[PBE+D3] wurtzite zinc monoxide: calculated largest energy gap near the Fermi level = 0.968 eV, calculated energy gap between occupied and unoccupied states = 0.968 eV; vs experiment: band gap = 3.4 eV (298 K)
[HSE06+D3(BJ)] ordered Ge₀.₂₅Si₀.₇₅O₂ (space group P2/m): calculated largest energy gap near the Fermi level = 6.117 eV, calculated energy gap between occupied and unoccupied states = 6.117 eV
[PBE] silicon(IV) oxide (space group P1), Ag replacing Si (site 4 of 4), 1 in 8: calculated largest energy gap near the Fermi level = 4.045 eV, calculated energy gap between occupied and unoccupied states = 0.429 eV; vs experiment: undoped SiO2 (P3221): optical gap = 9.65 eV (low-loss EELS onset)
[r²SCAN+D3(BJ)] magnesium germanium nitride (space group R3m), neutral vacant N site (next to 3 Ge and 1 Mg), 28-atom cell: calculated largest energy gap near the Fermi level = 0.876 eV, calculated energy gap between occupied and unoccupied states = 0.000 eV; vs experiment: MgGeN2 (Pna21): band gap = 4.28 eV (film, optical transmittance)
[HSE06] ordered Bi₂Se₁.₅Te₁.₅ (space group Cm): calculated largest energy gap near the Fermi level = 0.633 eV, calculated energy gap between occupied and unoccupied states = 0.633 eV
[PBE] magnesium manganese oxide (Mg₄MnO₅) (space group R3̄m): calculated largest energy gap near the Fermi level = 0.907 eV, calculated energy gap between occupied and unoccupied states = 0.907 eV
[HSE06] silver rhenium technetium oxide (Ag₂ReTcO₈) (space group I4̄), neutral vacant O site (next to 1 Tc), 24-atom cell: calculated largest energy gap near the Fermi level = 2.135 eV, calculated energy gap between occupied and unoccupied states = 2.135 eV
[mBJ] alpha-trisilicon tetranitride (space group P31c), O replacing N (site 2 of 4), 1 in 16: calculated largest energy gap near the Fermi level = 4.983 eV, calculated energy gap between occupied and unoccupied states = 0.000 eV; vs experiment: undoped Si3N4 (P31c): optical gap = 5.6 eV (powder, diffuse reflectance edge)
[HSE06@PBE] scheelite-type hafnium germanate, neutral Hf on the Ge site, 24-atom cell: calculated largest energy gap near the Fermi level = 6.116 eV, calculated energy gap between occupied and unoccupied states = 6.116 eV
[PBE] Cd2YZn5O8 (space group P1), far pair: calculated largest energy gap near the Fermi level = 0.573 eV, calculated energy gap between occupied and unoccupied states = 0.000 eV
[HSEsol] manganese zinc telluride (MnZnTe₂) (space group R3m) (remark: not the ground state; doubtful: the step to a band edge, which was taken from another method's bands, may not hold here): calculated largest energy gap near the Fermi level = 1.267 eV, calculated energy gap between occupied and unoccupied states = 1.267 eV; vs experiment: MnZnTe2 (alloy, F-43m): optical gap = 2.0 eV (UV-vis-NIR absorption edge)
[LDA] Sn₃SiGe₅C₉ (space group P31m), Bi replacing Sn, 1 in 6: calculated largest energy gap near the Fermi level = 0.856 eV, calculated energy gap between occupied and unoccupied states = 0.000 eV
[HSE03] ordered Mg₀.₇₅Zn₀.₂₅O (space group P4/mmm), N replacing O (site 3 of 3), under +1.6% of biaxial strain in the (001) plane, 1 in 16: calculated largest energy gap near the Fermi level = 2.113 eV, calculated energy gap between occupied and unoccupied states = 0.898 eV, total magnetization of the cell = 0.998 μ_B, maximum atom-resolved spin moment = 0.379 μ_B
[HSE06] HfTiSn2S8 (space group C2/m), neutral Hf-on-Sn antisite, 24-atom cell: calculated largest energy gap near the Fermi level = 0.654 eV, calculated energy gap between occupied and unoccupied states = 0.654 eV
[PBE] lanthanum yttrium oxide (La₅YO₉) (space group R3): calculated largest energy gap near the Fermi level = 3.938 eV, calculated energy gap between occupied and unoccupied states = 3.938 eV
[PBEsol] ordered ZrGe₀.₅Si₀.₅O₄ (space group I4̄), neutral Si on the Zr site (site 1 of 2), 24-atom cell: calculated largest energy gap near the Fermi level = 2.689 eV, calculated energy gap between occupied and unoccupied states = 2.689 eV